Computed values

compound	space group	functional	remark	result	observed
CeTe₃	Cmcm	rVV10	-	unit cell dimension a 4.476 Å; lattice parameter b 26.145 Å; unit cell dimension c 4.481 Å	b = 26.02 Å (single crystal, X-ray diffraction, on the paper's own axes)
OsGe₂	C2/m	LAK	-	unit cell dimension a 9.084 Å; lattice parameter b 3.141 Å; unit cell dimension c 7.781 Å; angle β between lattice vectors a and c 119.21 °	-
zircon-type ScPO₄	-	AM05	-	unit cell dimension a 6.607 Å; unit cell dimension c 5.775 Å	a = 6.578, c = 5.79 Å (tetragonal)
ICl	P2₁/c	HSE06 hybrid DFT	it relaxed far from the starting structure	unit cell dimension a 13.167 Å; lattice parameter b 5.055 Å; unit cell dimension c 11.846 Å; angle β between lattice vectors a and c 112.47 °	-
FeSi-type PtAl	-	optB88-vdW	-	unit cell dimension a 4.917 Å	a = 4.864 Å (FeSi type (B20))
pseudobrookite MgTi₂O₅	-	rev-vdW-DF2	-	unit cell dimension a 3.737 Å; lattice parameter b 9.758 Å; unit cell dimension c 10.056 Å	a = 3.745, b = 9.749, c = 9.991 Å (powder XRD, on the paper's own axes)
monoclinic Li2ZrO3	C2/c	B3LYP	-	unit cell dimension a 5.547 Å; lattice parameter b 9.010 Å; unit cell dimension c 5.522 Å; angle β between lattice vectors a and c 114.44 °	a = 5.422, b = 9.022, c = 5.419 Å (neutron powder diffraction, on the paper's own axes)
orthorhombic perovskite SrZrO₃	Pnma	r2SCAN meta-GGA	-	unit cell dimension a 5.839 Å; lattice parameter b 8.209 Å; unit cell dimension c 5.794 Å	a = 4.101 Å (perovskite, on the paper's own axes)
alpha-Mg₃Bi₂	-	OFR2	-	unit cell dimension a 4.623 Å; unit cell dimension c 7.328 Å	a = 4.67, c = 7.4 Å (anti-La2O3 type (D5_2))
CsCl-type HfRh	-	DFT-LDA	-	unit cell dimension a 3.204 Å	a = 3.227 Å (CsCl type, X-ray diffraction)
Ba₂BiInSe₅	Cmc2₁	vdW-DF3-opt2	-	unit cell dimension a 4.334 Å; lattice parameter b 19.082 Å; unit cell dimension c 13.151 Å	a = 4.328, b = 19.117, c = 13.181 Å (293 K, diffraction, on the paper's own axes)
K₃SmGa₃B₁₂S₁₂I	P6₃22	vdW-DF-cx	-	unit cell dimension a 12.885 Å; unit cell dimension c 9.243 Å	a = 12.921, c = 9.318 Å (293 K, diffraction)
YbB6	Pm-3m	BEEF-vdW	-	unit cell dimension a 4.132 Å	a = 4.144 Å (CaB6 type)
SrO₂	I4/mmm	r2SCAN+rVV10	-	unit cell dimension a 3.524 Å; unit cell dimension c 6.626 Å	a = 3.54, c = 6.55 Å (C11, CaC2 type)
Na₃MoO₄Cl	P4/nmm	r2SCAN0	-	unit cell dimension a 7.418 Å; unit cell dimension c 5.288 Å	a = 7.494, c = 5.341 Å (296 K, diffraction)
smithsonite (ZnCO₃)	-	optB86b-vdW	-	unit cell dimension a 4.682 Å; unit cell dimension c 14.958 Å	a = 4.653, c = 15.025 Å (calcite type (smithsonite), 299 K, X-ray diffraction)